Calculated properties

PET-OMAD-S (machine-learned potential) run on SnGeO4 in I-4m2 (remark: without LO-TO splitting) finished: ω_max(Γ) = 783 1/cm
GGA-PBEsol run on In3GaAs4 in R3m (remark: without LO-TO splitting) finished: ω_max(Γ) = 247 1/cm
LDA run on MoSTe in R3m (remark: without LO-TO splitting) finished: ω_max(Γ) = 416 1/cm
PET-OMat-S (machine-learned potential) run on YSc2N3 in I4/mmm, +2.4% biaxial strain in the (001) plane, other dimensions held (remark: without LO-TO splitting) finished: ω_max(Γ) = 563 1/cm
MACE-MPA-0 (machine-learned potential) run on KI, two-dimensional structure, at the lattice parameters of TlI (remark: without LO-TO splitting) finished: ω_max(Γ) = 100 1/cm
LDA run on Sb2S3, two-dimensional structure (remark: without LO-TO splitting) finished: ω_max(Γ) = 298 1/cm
MACE-MPA-0 (machine-learned potential) run on ZnIn2GeO6 in I4/m (remark: without LO-TO splitting) finished: ω_max(Γ) = 819 1/cm
EAM (force field) run on Co2NiAg in I4/mmm (remark: without LO-TO splitting) finished: ω_max(Γ) = 259 1/cm
GGA-PBE run on Cs2PtCl6 in Fm-3m, -1.5% uniaxial strain along [001] (remark: without LO-TO splitting) finished: ω_max(Γ) = 317 1/cm; vs experiment: unstrained Cs2PtCl6 (Fm-3m): highest zone-centre phonon 335 cm⁻¹ (powder, Raman)
MACE-MPA-0 (machine-learned potential) run on BaCaTi2O6 in R3m (remark: without LO-TO splitting) finished: ω_max(Γ) = 799 1/cm
PET-OMat-S (machine-learned potential) run on RuAl in P-6m2 (remark: without LO-TO splitting) finished: ω_max(Γ) = 379 1/cm
EAM (force field) run on CoPt in Pm-3m (remark: without LO-TO splitting) finished: ω_max(Γ) = 225 1/cm
GGA-PBE run on YAlN2 in Cm, at the lattice parameters of InAlN2 (remark: without LO-TO splitting) finished: ω_max(Γ) = 680 1/cm
GGA-PBEsol run on In4Se3S in Pm-3m, +3% uniaxial deformation along [111] (remark: without LO-TO splitting) finished: ω_max(Γ) = 154 1/cm
PET-OMat-S (machine-learned potential) run on KLaSTe in R3m (remark: without LO-TO splitting) finished: ω_max(Γ) = 197 1/cm
GGA-PBE run on MnZnOS in P3m1, -0.75% uniaxial deformation along [0001] (remark: without LO-TO splitting) finished: ω_max(Γ) = 432 1/cm